{"compound": "Nb2Ga2GeSi", "space_group": "Pm", "method": "r²SCAN", "V/N [Å³ per atom]": 16}
{"compound": "CsInB2N2", "space_group": "P63/mmc", "method": "r²SCAN", "V/N [Å³ per atom]": 25}
{"compound": "Ti5GeC2N2", "space_group": "R-3m", "method": "r²SCAN", "V/N [Å³ per atom]": 11}
{"compound": "copper(II) oxide", "space_group": "P-1", "method": "r2SCAN+U+rVV10", "V/N [Å³ per atom]": 10, "measured": "CuO (C2/c): volume = 10.13 Å³/atom (diffraction)"}
{"compound": "zircon scandium orthovanadate", "method": "r2SCAN+U", "V/N [Å³ per atom]": 12, "measured": "volume = 11.79 Å³/atom (296 K, diffraction)"}
{"compound": "scandium titanium carbide (Sc4Ti2C5)", "space_group": "C2/m", "method": "r²SCAN", "V/N [Å³ per atom]": 13}
{"compound": "Zn16ReP7N24", "space_group": "P1", "method": "r2SCANh", "V/N [Å³ per atom]": 11}
{"compound": "CaCuSe4O10", "space_group": "P-1", "method": "r2SCAN+U+rVV10", "V/N [Å³ per atom]": 15}